Simulation summary

Calculations on Ba3V2O8 (space group R-3m) with r²SCAN+U yield an atomic volume of 15.9 A^3/atom. When Ba3V2O8 (R-3m) is measured, the volume is 15.79 Å³/atom (diffraction). With r2SCAN meta-GGA, we obtain for Hf3O3N2 (space group Cmcm) an atomic volume of 13.9 A^3/atom. Calculations on cadmium metagermanate ilmenite (space group R-3) with optB86b-vdW yield an atomic volume of 11.5 A^3/atom. Measurements on CdGeO3 (C2/c) find a volume of 12.98 Å³/atom (diffraction). Calculations on Na3Ti2Si2O8(PO4) (space group Cc) with r²SCAN+rVV10 yield an atomic volume of 12.0 A^3/atom. Calculations on ZrAgZn (space group P63/mmc) with r2SCAN meta-GGA yield an atomic volume of 17.6 A^3/atom. With r2SCAN meta-GGA, we obtain for AgPSe (space group Pnma) an atomic volume of 22.8 A^3/atom. With r2SCAN meta-GGA, we obtain for Ho2InSe (space group Cmcm) an atomic volume of 25.3 A^3/atom. With r2SCAN meta-GGA, we obtain for Ru16N (space group P-3m1) (ISPIN = 1) an atomic volume of 13.2 A^3/atom. Calculations on gallium telluride (space group R-3m) with vdW-DF3-opt2 yield an atomic volume of 30.6 A^3/atom. In the lab, GaTe (C2/m) shows a volume of 29.94 Å³/atom (diffraction). Calculations on Hf3Sb3H (space group Cmcm) (ISPIN = 1) with r2SCAN meta-GGA yield an atomic volume of 19.8 A^3/atom. With r2SCAN meta-GGA, we obtain for LaPtAl3 (space group I4mm) an atomic volume of 20.4 A^3/atom. Calculations on LuAl(BO3)2 (space group R-3) with HSE06 hybrid DFT yield an atomic volume of 9.5 A^3/atom.